Computed values

## (010)-oriented NiSi surface (Pmmn), film thickness 13.1 Å
GGA-PBEsol results
vacuum work function: 4.9 eV
expt.: NiSi (Pnma): work function = 4.7 eV

## Mg3ZnO4 (I4/mmm), (100) surface, 10.7 Å film
LDA results
ionization potential (IP): 5.0 eV

## SiGe (P3m1), neutral Si vacancy (site 1 of 3), under +1.5% of biaxial strain in the (0001) plane ({111} on the underlying cubic axes), 24-atom cell, Ge-rich
GGA-PBE results
remark: doubtful: it includes the strain energy of another functional's geometry
formation enthalpy: 2.2 eV

## BaMnCoAs2 (I-4m2)
SevenNet-l3i5 (machine-learned potential) results
lowest ω_opt(Γ) (< 0 if imaginary): 67.67 1/cm

## InTe (P63/mmc), sheet, 1 layer
LDA results
calculated electronic band gap: 1.6 eV
expt.: InTe (P63/mmc): band gap = 2.1 eV (film, 1 layer, scanning tunnelling spectroscopy)

## ZrHfS6, sheet
GGA-PBE results
E_vac − E_CBM: 4.8 eV

## BeCl2 (P-3m1), sheet, layer count 1
PBEsol+D3(BJ) results
ionization potential (IP): 7.5 eV

## (11-20)-oriented Mn2SeTe surface (R3m), film thickness 4.2 Å
GGA-PBEsol results
remark: not the ground state
calculated electronic band gap: 0.0 eV
expt.: Mn2SeTe (alloy, P63mc): band gap = 2.7 eV (film, UV-visible optical transmission)

## (100)-oriented triclinic V2CuO6 surface, film thickness 10.0 Å
vdW-DF-C09 results
remark: doubtful
total magnetic moment per atom: 0.0 μ_B/atom

## (11-20)-oriented Cs2HF surface (R-3m), film thickness 8.8 Å
GGA-PBE results
ionization potential (IP): 3.1 eV

## CrTiC2 (R-3m)
GGA-PBE results
remark: doubtful
density of states within about 0.2 eV of the Fermi energy: 0.503 states/eV per atom
Fermi velocity averaged over the Fermi surface: 2.772 10⁵ m/s

## HfPt2Se5Te (Cm)
PET-OMat-S (machine-learned potential) results
remark: doubtful: it relaxed to a cell whose proportions differ from the given one's by over 8%
B0: 16 GPa

## Bi2Sb2SeS3Te2 (Pm), sheet, N = 2 layers
PBE+D3(BJ) results
remark: doubtful
ionization potential (IP): 5.4 eV

## (010)-oriented FeMoP surface (Pnma), film thickness 7.3 Å
GGA-PBEsol results
vacuum work function: 4.7 eV

## Zn3Mg (P63/mmc)
PET-OMAD-S (machine-learned potential) results
B0: 68 GPa

## (11-20)-oriented V2CP MAX phase surface, film thickness 6.1 Å
GGA-PBEsol results
vacuum work function: 4.5 eV

## (001)-oriented CuAgF4 surface (P21/c), film thickness 10.6 Å
LDA results
density of states within about 0.2 eV of the Fermi energy: 0.521 states/eV per atom

## (010)-oriented WMo3Si8 surface (Immm), film thickness 3.9 Å
SevenNet-l3i5 (machine-learned potential) results
surface energy σ: 1.2 J/m^2

## MnAlO3 (P-1)
AM05 results
calculated largest eigenvalue gap in the neighborhood of the Fermi level: 0.966 eV
calculated occupied-unoccupied gap: 0.966 eV

## (110)-oriented chalcopyrite InAgSe2 surface (I-42d), film thickness 13.1 Å
PET-MAD-S 1.6+D3(BJ) (machine-learned potential) results
surface energy σ: 0.5 J/m^2

## WZnO4 (P2/c), neutral tungsten vacancy, cell size N_atoms = 24
GGA-PBEsol results
calculated largest eigenvalue gap in the neighborhood of the Fermi level: 2.373 eV
calculated occupied-unoccupied gap: 0.000 eV

## rutile VO2 (P42/mnm), (100) surface, 9.2 Å film
PBE+U results
vacuum work function: 6.0 eV
expt.: VO2 (P21/c): work function = 4.81 eV

## fcc Co
GGA-PBE results
density of states within about 0.2 eV of the Fermi energy: 1.188 states/eV per atom
Fermi velocity averaged over the Fermi surface: 3.697 10⁵ m/s
spin polarization near EF: -74.44 %
maximum atom-resolved spin moment: 1.680 μB
expt.: Co (cubic close-packed (fcc), nanocrystalline, Fm-3m): ordered moment = 1.8 μB (film, 21.6 nm, for Co, 300 K, SQUID magnetometry)

## NaLiSbNbO6 (R3), titanium dopant on an antimony site, site fraction 1/4
GGA-PBE results
remark: doubtful
net spin magnetic moment per cell: 0.438 μB
maximum atom-resolved spin moment: 0.033 μB

## r-BN, sheet, N = 2 layers
rev-vdW-DF2 results
remark: doubtful
ionization potential (IP): 5.9 eV

## (110)-oriented GaRhNb2 surface (Pmmm), film thickness 6.9 Å
GGA-PBEsol results
vacuum work function: 4.8 eV

## BAl2As2Sb (Imm2)
GGA-PBEsol results
E_f: -0.1 eV per atom

## AlMg4Sb (R-3m)
GGA-PBEsol results
calculated electronic band gap: 0.0 eV

## InScN2, (110) film, thickness ≈ 9 Å, indexed as {100} in the underlying cubic cell
GGA-PBEsol results
unit cell dimension a: 4.545 Å
unit-cell edge length b: 4.600 Å
⟨dNN⟩: 2.214 Å
distance between the outermost atomic planes: 6.954 Å

## Mn3W (Fm-3m)
SevenNet-0 (machine-learned potential) results
cell volume per atom: 12 Å3/atom

## InAu7O4 (C2/m)
HSE06@PBE results
calculated largest eigenvalue gap in the neighborhood of the Fermi level: 1.246 eV
calculated occupied-unoccupied gap: 1.246 eV

## InGaN2 (Pmn21)
GGA-PBE results
unit cell dimension a: 3.387 Å
unit-cell edge length b: 5.945 Å
cell length c: 5.479 Å
ρ: 6.399 g cm⁻³
⟨dNN⟩: 2.013 Å
mean interatomic distance between gallium and its 4 nearest neighbouring atoms: 2.002 Å